Simulation summary

When ordered Sr₀.₂₅Ca₀.₇₅O [C2/m, monoclinic] is calculated with PBE+D3 (remark: doubtful), the electron effective mass is 0.55 m_e.
We ran PET-MAD-S 1.6 (machine-learned potential) on Cu₂ZnHfSe₄ [C2, monoclinic] and found that its volume is 23 Å³/atom.
We ran r2SCAN meta-GGA on Si4GeC3 [P-43m] (remark: doubtful: it includes the strain energy of another functional's geometry) and found that its energy of mixing from SiGe and SiC in the F-43m structure is 427.3 meV/atom.
When a sheet of Mo₃SnTe₈ [Pm, monoclinic] (2 layers) is calculated with r2SCAN+rVV10, the density of states within about 0.2 eV of the Fermi level is 0.412 states/eV per atom.
When the (010) face of TiSnO₄ [Cmmm, orthorhombic] (13.4 Å film) is calculated with r2SCAN meta-GGA, the electron affinity is 5.5 eV.
When the (11-20) face of ZrSiC₂ [R3m, rhombohedral] (9.9 Å film) is calculated with DFT-LDA, the computed smallest direct gap is 0.865 eV.
When a sheet of PdTa₂S₂Se₄ [Cm, monoclinic] (2 layers) is calculated with PBE+D3(BJ), the density of states within about 0.2 eV of the Fermi level is 0.148 states/eV per atom.
We ran DFT-LDA on a sheet of Sb₂Se₃ [Pnma, orthorhombic] (3 layers) and found that its electron affinity is 4.4 eV. In the lab, Sb2Se3 (Pnma) shows an electron affinity of 4.15 eV.
When a sheet of SnGeSSe [P21/m] (2 layers) is calculated with PBE0@PBE, the computed smallest direct gap is 1.961 eV.
When the (010) face of HfZr₂Ni₃Al₃ [Amm2, orthorhombic] (17.7 Å film) is calculated with GGA-PBEsol, the work function is 3.8 eV.
When the (10-10) face of Ga₅AlN₆ [P31m, trigonal] (4.8 Å film) is calculated with GGA-PBE, the ionization potential is 5.5 eV.
When an Y-on-Mg substitution (Y_Mg) in MgZn₂O₃ [I-4m2, tetragonal] (under -2.4% of biaxial strain in the (001) plane, 1 in 5) is calculated with GGA-PBEsol, the computed widest gap near the Fermi level is 1.295 eV and the computed gap between filled and empty levels is 0.000 eV. In the lab, MgZn2O3 (alloy, P63mc) shows a band gap of 3.99 eV (film, optical transmission).
We ran GGA-PBE on a neutral Si-on-Ni antisite defect (Si_Ni) in γ-Ni₂SiO₄ (28-atom cell, from the pure elements) (remark: doubtful) and found that its formation energy is -1.1 eV.
When CoCu₃ [Pmmm, orthorhombic] is calculated with BLYP, the computed band gap is 0.0 eV.
When Pd2Pt4Ge3 [Amm2] is calculated with DFT-LDA, the density of states within about 0.2 eV of the Fermi level is 0.206 states/eV per atom.
We ran MS2 on the (110) face of AlN [F-43m, cubic] (10.8 Å film) and found that its computed smallest direct gap is 3.074 eV. Experiment gives AlN (F-43m) a smallest direct gap of 5.93 eV (film, spectroscopic ellipsometry).